Simulation summary

## BaCu2Zn3 in P6/mmm
r2SCAN+rVV10 results
bulk modulus: 70 GPa

## Ba6AgP2 in P-31m
r2SCAN results
D_calc: 3.76 g/cm^3
signed distance to the hull of all other phases (positive above): 35 meV atom⁻¹
cohesive energy: 3.15 eV atom⁻¹
total DOS at the Fermi energy: 0.59 per eV per atom

## spinel CdGa2O4 in Fd-3m, neutral Ga vacancy
r2SCAN results
change in total cell magnetization due to one vacancy: 1 μB

## Ni2GeO4 (nickel germanate) in Fd-3m, (310) slab
r2SCAN results
E_surf: 1.8 J/m^2

## K2S5 (potassium pentasulfide) in P212121
r2SCAN+rVV10 results
mean atomic volume: 25 Å^3/atom
measured: volume = 26.66 Å³/atom (diffraction)

## LaPdSb in P63/mmc
r2SCAN+rVV10 results
E_form: -1.3 eV atom⁻¹

## Pr3Re2O9 (10-1) surface in P-1
r2SCAN results
E_surf: 1.2 J/m^2

## wurtzite-derived Mg2SbN3 in Cmc21
HSE06+D3 results
mean atomic volume: 13 Å^3/atom

## Mg2Si5N8 in P21, (001) surface
r2SCAN results
E_surf: 2.0 J/m^2

## Hf2GeSb3 (111) surface in P-4m2, slab: large
r2SCAN results
E_ads(F) from r2SCAN: -2.06 eV

## Zr2CoCuSn2 (001) surface in P-4m2, sites: 1
the study of adsorption in the RPA (on RPBE's orbitals and r2SCAN's structures) results
RPA adsorption energy of CO: -1.04 eV

## AlB2 (aluminum diboride) in P6/mmm, (10-11) slab, slab: large
the study of adsorption in BEEF-vdW (on RPBE's structures) results
BEEF-vdW ensemble uncertainty in the H adsorption energy: 0.13 eV

## CuGeAsTe in R3m
r2SCAN+rVV10 results
shear modulus of elasticity: 21 GPa
modulus of elasticity in tension: 57 GPa

## Sr2Pd3In in R-3m
r2SCAN+rVV10 results
E_form: -0.7 eV atom⁻¹

## GdMgGa (20-21) surface in P-62m
r2SCAN results
E_surf: 1.2 J/m^2

## CdIn4Sb4Te in P1
r2SCAN+rVV10 results
net magnetic moment μ: 0.0 Bohr magnetons per atom

## Pr2Pd21P6 in Fm-3m
r2SCAN results
remark: 4f moments left out
net magnetic moment μ: 0.0 Bohr magnetons per atom

## HfGe2O6 in P42/mnm
r2SCAN+rVV10 results
shear modulus of elasticity: 128 GPa
modulus of elasticity in tension: 328 GPa

## CoSn2 in I4/mcm
r2SCAN+rVV10 results
net magnetic moment μ: 0.0 Bohr magnetons per atom

## CuAl5 in P4/mmm
LDA results
E_form: -0.1 eV atom⁻¹

## CuGaSeS in I212121
HISS results
band gap calculated with HISS: 2.31 eV
calculated HISS minimum direct gap minus fundamental gap: 0.00 eV
measured: CuGaSeS (I-42d): optical gap = 1.92 eV (temperature not clearly stated, probably 77 K, absorption)

## TiGe in Fm-3m, no spin
r2SCAN results
D_calc: 5.78 g/cm^3
cohesive energy: 4.82 eV atom⁻¹
total DOS at the Fermi energy: 0.226 per eV per atom
measured: TiGe (orthorhombic, Pmm2): density = 5.86 g/cm³

## La2Pd5Ga3 in Ibam
r2SCAN results
mean atomic volume: 19 Å^3/atom

## half-Heusler TiRhSb in F-43m, no spin
r2SCAN+rVV10 results
calculated direct band gap: 1.86 eV

## Fe7Al12 in P-1
PBEsol results
E_form: -0.3 eV atom⁻¹

## L12 ScPd3 in Pm-3m, (221) surface
r2SCAN results
E_surf: 1.8 J/m^2

## RuCuGa2 in Cmme, (110) surface
the study of adsorption in HSE06 (starting from r2SCAN's structures) results
E_ads(H) from HSE06: -0.57 eV
E_ads(N) from HSE06: 0.43 eV
E_ads(H) − E_ads(N) (HSE06): -1.00 eV

## ordered Hf1.5Zr0.5N in C2/m
PBEsol results
net magnetic moment μ: 0.0 Bohr magnetons per atom

## MgCd2ZnTe4 in I-4, neutral vacant Cd site
r2SCAN+rVV10 results
change in total cell magnetization due to one vacancy: 0.00 μB

## Sc6CoSb2 in P-62m
r2SCAN+rVV10 results
bulk modulus: 80 GPa

## B82-Zr2Al (11-20) surface in P63/mmc
r2SCAN results
E_surf: 1.8 J/m^2

## Mn3FeGe2 in Ibam
r2SCAN+rVV10 results
Wulff shape elongation: 1.05
equilibrium crystal shape (ECS) flatness: 1.18
weighted surface energy γ̄ (Wulff shape): 1.479 J/m^2
5 nm particle formation energy: -0.006 eV atom⁻¹
Wulff shape sphericity Ψ: 0.92